Compound	Symmetry	experiment	Functional	Cell volume per atom [Å³ per atom]
stibioclaudetite (SbAsO3)	P21/c	volume = 16.22 Å³/atom (diffraction)	HSE06+D3	15.5
hexagonal tantalum gallium tin carbide Ta4GaSn2C2	P-6m2, hexagonal	-	r2SCAN meta-GGA	17.1
tetragonal Mg2Gd2LiNaSi2O8F4	I4_1/acd, tetragonal	-	r2SCAN meta-GGA	11.3
cubic gallium bismuth arsenide Ga16BiAs15	I-43m, cubic	-	r2SCAN meta-GGA	23.2
monoclinic GeSiS3	P2_1/c, monoclinic	-	r2SCAN+rVV10	23.2
hexagonal calcium aluminum phosphide Ca6AlP5	P6_3/mcm, hexagonal	-	r2SCAN meta-GGA	27.4
GaAl3P4	P21/c	-	r2SCAN+rVV10	20.7
orthorhombic Bi4Se3S3	Pmc2_1, orthorhombic	-	r2SCAN+rVV10	26.6